Simulation summary

cinnabar (mercuric sulfide), iron dopant on a mercury site, 1 of 12 replaced by r²SCAN+D3(BJ) → lattice parameter c 9.491 Å, doped-site bond distance d_avg, averaged over the 2 nearest neighbours 2.329 Å, relative change in volume per atom -3.363 %
As2S5 (arsenic(V) sulfide) (Fdd2) by HSE06 (remark: doubtful) → lattice parameter c 6.937 Å
CrPO5 (P4/n) by r²SCAN+rVV10 (remark: doubtful) → lattice parameter c 4.433 Å
Chevrel phase CaMo6S8, iodine dopant on a sulfur site (next to 1 Ca and 3 Mo), with 6.25% iodine by r2SCAN → lattice parameter c 11.04 Å, doped-site bond distance d_avg, averaged over the 4 nearest neighbours 2.908 Å, relative change in volume per atom 6.430 %
Ca3MoO6 (R-3), P substituting for O (site 1 of 2), 1 in 24 by HSE06 → lattice parameter c 11.18 Å, average distance from the impurity site to its closest neighbour 2.467 Å, relative change in volume per atom 3.765 %
trigonal silver fulminate (AgNCO), germanium dopant on a carbon site, 1 of 6 replaced by r2SCAN → lattice parameter c 5.623 Å, average distance from the impurity site to its closest neighbour 1.773 Å, relative change in volume per atom -0.572 %
Ga6AlP4As3 (Imm2), tin dopant on a gallium site (site 6 of 6), 1 of 12 replaced by r2SCAN (remark: doubtful) → lattice parameter c 39.06 Å
trigonal Ge2Bi2Te5, phosphorus dopant on a tellurium site (next to 3 Bi and 3 Ge), 1 of 20 replaced by r²SCAN+rVV10 (remark: doubtful: two programs disagree under rev-vdW-DF2) → lattice parameter c 17.35 Å
Ag2MoTe4 (P-42m) by r²SCAN+rVV10 (remark: doubtful: two programs disagree under rev-vdW-DF2) → lattice parameter c 5.990 Å, crystal density 6.138 g/cm³
La6MoO12 (R-3), phosphorus dopant on an oxygen site (next to 4 La), 1 of 24 replaced by HSE06 → lattice parameter c 10.12 Å, doped-site bond distance d_avg, averaged over the 4 nearest neighbours 2.888 Å, relative change in volume per atom 7.560 %
AgInSe2 (silver indium diselenide) (R-3m), mercury dopant on an indium site, 1 of 7 replaced by r2SCAN (remark: doubtful) → lattice parameter c 19.77 Å
Pb5Sn2Se2Te5 (Cm) by r2SCAN (remark: doubtful: the cell may not be fully relaxed) → lattice parameter c 25.93 Å
trigonal elemental selenium, magnesium substitutional, with 5.56% magnesium by r²SCAN+rVV10 → lattice parameter c 5.025 Å, doped-site bond distance d_avg, averaged over the 2 nearest neighbours 2.598 Å, relative change in volume per atom -3.126 %
RhNiAl2 (P4/mmm) by r2SCAN (remark: doubtful) → lattice parameter c 9.214 Å
Ag2CdSiTe4 (Fmm2) by HSE06 → lattice parameter c 12.77 Å, crystal density 5.677 g/cm³, average nearest-neighbor distance 2.639 Å, average distance between Ag and its 4 nearest neighbours 2.786 Å
Ge7S3SeTe3 (P1), carbon dopant on a germanium site (site 3 of 7), 1 of 14 replaced by PBEsol (remark: doubtful) → lattice parameter c 19.57 Å, doped-site bond distance d_avg, averaged over the 6 nearest neighbours 2.829 Å
stannite Cu2CdSnTe4, bismuth dopant on a cadmium site, 1 of 4 replaced by r2SCAN (remark: doubtful) → lattice parameter c 12.48 Å, relative change in volume per atom 2.388 %
Ca2MgAg4Al3 (P-4m2), titanium dopant on a calcium site, with 12.5% titanium by PBEsol → lattice parameter c 12.11 Å, relative change in volume per atom -4.938 %
ordered Na0.5Li0.5PoSeS (F222) by PBEsol → lattice parameter c 11.46 Å, crystal density 5.762 g/cm³, average nearest-neighbor distance 2.814 Å, average distance between Na and its 6 nearest neighbours 2.909 Å, average distance between Li and its 6 nearest neighbours 2.926 Å
Pb7SSe4Te2 (Fmm2), sodium dopant on a lead site (site 3 of 7), 1 of 14 replaced by r2SCAN → lattice parameter c 44.42 Å, doped-site bond distance d_avg, averaged over the 6 nearest neighbours 3.161 Å, relative change in volume per atom -1.115 %
SnSi15 (Pmm2), As substituting for Si (site 2 of 11), 1 in 30 by r2SCAN (remark: doubtful) → lattice parameter c 10.95 Å
β-cristobalite SiO2 (I-42d) by PBEsol → lattice parameter c 7.359 Å [lab value: a = 5.07, c = 7.17 Å (β-cristobalite)]
Ti3PtO (I4/mcm), zirconium dopant on a titanium site (15-fold site), with 16.7% zirconium by r2SCAN (remark: doubtful) → lattice parameter c 8.312 Å
hexagonal diplatinum silicide, aluminum dopant on a platinum site (11-fold site), with 8.33% aluminum by PBEsol → lattice parameter c 3.302 Å, doped-site bond distance d_avg, averaged over the 11 nearest neighbours 2.726 Å, relative change in volume per atom 0.681 %
KIO3 (potassium iodate) (R3c), barium dopant on a potassium site, 1 of 8 replaced by PBEsol (remark: doubtful) → lattice parameter c 15.45 Å
Ba3SrTa2O9 (P-3m1) by r2SCAN (remark: doubtful: two programs disagree under PBEsol) → lattice parameter c 7.586 Å [lab value: a = 5.95, c = 7.47 Å (powder)]
NiSi (nickel monosilicide) (Pmmn), aluminum dopant on a nickel site, 1 of 16 replaced by r2SCAN → lattice parameter c 4.697 Å, doped-site bond distance d_avg, averaged over the 6 nearest neighbours 2.510 Å, relative change in volume per atom 1.888 %
CaIrNiP2 (I-4m2), C substituting for P, 1 in 10 by r2SCAN → lattice parameter c 9.612 Å, doped-site bond distance d_avg, averaged over the 5 nearest neighbours 2.329 Å, relative change in volume per atom -0.320 %
KH4F5 (I41/a), Cs substituting for K, 1 in 4 by HSE06 (remark: doubtful: two programs disagree under PBEsol) → lattice parameter c 13.60 Å
TiNbC (R3m), silicon dopant on a carbon site (site 2 of 2), 1 of 8 replaced by r2SCAN → lattice parameter c 15.30 Å, doped-site bond distance d_avg, averaged over the 6 nearest neighbours 2.379 Å, relative change in volume per atom 4.095 %
NiAs-type BaO (P63/mmc), Lu substituting for Ba, 12.5% Lu by r2SCAN → lattice parameter c 6.455 Å, doped-site bond distance d_avg, averaged over the 6 nearest neighbours 2.464 Å, relative change in volume per atom -2.162 %
KInTe2 (I-42d) by HSE06 (remark: doubtful: two programs disagree under PBEsol) → lattice parameter c 10.22 Å